Calculated properties

Sc₄Pt₂CuCd (space group C2/m) by r2SCAN+SOC => mean atomic volume 18.3 Å3/atom
copper monoxide (space group P4₂/mmc) by MACE-MPA-0 (machine-learned potential) => mean atomic volume 11.2 Å3/atom; vs experimental value: CuO (C2/c): volume 10.13 Å³/atom (diffraction)
ordered TiMn₄Al₀.₅Ga₀.₅ (space group P4̄m2) by PET-OMat-S (machine-learned potential) => mean atomic volume 12.4 Å3/atom
ScGaAlP₃ (space group C222) by PET-OMAD-S (machine-learned potential) => mean atomic volume 22.0 Å3/atom
Cs₂N₃Br (space group P4/mbm) by DFT (PBEsol) => mean atomic volume 26.7 Å3/atom
FePd2Cu (space group P4/mmm) by r2SCAN meta-GGA => mean atomic volume 13.5 Å3/atom
Hf4Bi5Sb3 (space group Fmm2) by OFR2 => mean atomic volume 25.2 Å3/atom
Ru₄Co₃Au₂ (space group Fmm2) by MACE-MPA-0 (machine-learned potential) (remark: not the ground state) => mean atomic volume 13.9 Å3/atom
ordered Cd₀.₂Zn₀.₈O (space group I4/mmm) by HSE06 hybrid DFT => mean atomic volume 10.6 Å3/atom
Ga₃N₂P (space group C2) by DFT (PBEsol) => mean atomic volume 13.8 Å3/atom
Hf₃PtCu₂Zn₃ (space group P6̄2m) by DFT (PBEsol) => mean atomic volume 15.9 Å3/atom
potassium bismuth disulfide (space group P3̄m1) by PET-OMAD-S (machine-learned potential) => mean atomic volume 26.9 Å3/atom; vs experimental value: KBiS2 (R-3m): volume 27.18 Å³/atom (293 K, diffraction)